Simulation summary

crystal	symmetry	system	theory	remark	result	experiment
MgVO3	Cmcm	-	r²SCAN, at 300 K with vibrations	-	equilibrium volume at 300 K (r2SCAN + phonons) 13.96 Å3/atom	MgVO3 (Cmmm): volume = 13.88 Å³/atom (diffraction)
rhombohedral NaTi<sub>4</sub>Te<sub>8</sub>	R-3m, rhombohedral	-	r²SCAN+rVV10	the magnetic order is undecided	largest local moment 0.41 Bohr magnetons; magnetisation μ<sub>0M</sub> 0.04 T; absolute value of the spin polarization at E<sub>F</sub> 54 %; energy change from FM to the most stable non-FM ordering 0.0 meV per magnetic atom	-
NaAgF2	R-3m	-	AFQMC on cohesion (with the RPA's size correction)	-	E<sub>coh</sub> (AFQMC) 3.48 eV/atom; fraction of the cohesive energy due to electron correlation 34 %	-
Na13Pb2	P-1	(001) surface	DFT-r2SCAN	-	surface energy γ 0.27 J/m²	-
AlGeO3	P-31m	-	DFT-r2SCAN	-	tensile strain at maximum stress 16 %; σ<sub>ideal</sub> (tension ∥ c) 16.52 GPa	-
tetragonal MnCo<sub>8</sub>	I4/mmm, tetragonal	-	DFT-r2SCAN	-	net spin moment 2.00 μB per atom	-
orthorhombic Gd<sub>2</sub>ZrO<sub>5</sub>	Cmcm, orthorhombic	-	DFT-r2SCAN	-	largest local moment 6.83 Bohr magnetons; magnetisation μ<sub>0M</sub> 0.00 T; energy change from FM to the most stable non-FM ordering -4 meV per magnetic atom	-
tetragonal Cs<sub>2</sub>HgSnSe<sub>4</sub>	I-42m, tetragonal	-	AFQMC on cohesion (against r²SCAN)	-	cohesive energy correction ΔE<sub>coh</sub> from AFQMC 0.07 eV/atom	-
chalcopyrite CdGeP<sub>2</sub>	I-42d, tetragonal	-	DFT-HSE06	-	theoretical direct band gap 1.67 eV	band gap = 1.8 eV (0 K)
tetragonal HfV<sub>2</sub>Ga<sub>4</sub>	I4/mmm, tetragonal	-	PBEsol+DMFT at 600 K with a fixed double counting, paramagnetic	-	band gap of the paramagnetic state from DMFT 0.0 eV; DMFT mass enhancement 1.27; DMFT electronic specific heat coefficient per formula unit 7.1 mJ/(mol K²); instantaneous local moment (DFT+DMFT) 1.912 Bohr magnetons; DMFT persistent local moment 0.23 Bohr magnetons	band gap = 0 eV (a metal, no gap)
RbInTe	Cmcm	-	DFT-HSE06	-	theoretical direct band gap 0.14 eV; bandgap calculated with spin–orbit coupling (SOC) 0.11 eV	-
olivine-type MgAl<sub>2</sub>S<sub>4</sub>	-	-	DFT-HSE06	-	theoretical direct band gap 4.07 eV	band gap = 4.14 eV (single crystal, 300 K, optical energy gap)
Hf2Mo2C3	R-3m	-	DFT-r2SCAN	-	average volume per atom 12.4 Å3/atom	-
Ni2In-type MnNiGa	-	-	DFT-r2SCAN	-	incompressibility 139 GPa	bulk modulus = 93.7 GPa (hexagonal, low-pressure, 300 K, synchrotron powder XRD in diamond anvil cell)
orthorhombic Ni<sub>2</sub>GeP	Pbcm, orthorhombic	(010)-oriented surface, no spin	DFT-r2SCAN	-	work function φ 4.99 eV	-
rhombohedral LiCaI<sub>3</sub>	R-3, rhombohedral	-	DFT-HSE06	-	theoretical direct band gap 5.13 eV	-